Calculated properties

crystal & symmetry & method & mean atomic volume [A^3/atom] & observed \\
\hline
β-Ti3Au & Pm-3n & revPBE+D3 & 15.6 & volume 16.54 Å³/atom (diffraction) \\